Formula; Symmetry; Case; lab value; Method; Average volume per atom [Å3/atom]
CaMg₂BN₃; I4/mmm, tetragonal; -; -; DFT (LDA); 11.7
LaGeTaO6; P42nm; -; -; OFR2; 12.6
C₂₆H₁₀F₂N₄S₂; P-1, triclinic; -; volume = 11.63 Å³/atom (298 K, diffraction); rVV10; 11.0
In7Te10; R32; at 1.5 GPa; In7Te10 (R32) at ambient pressure: volume = 35.52 Å³/atom (diffraction); SevenNet-l3i5 (machine-learned potential); 35.5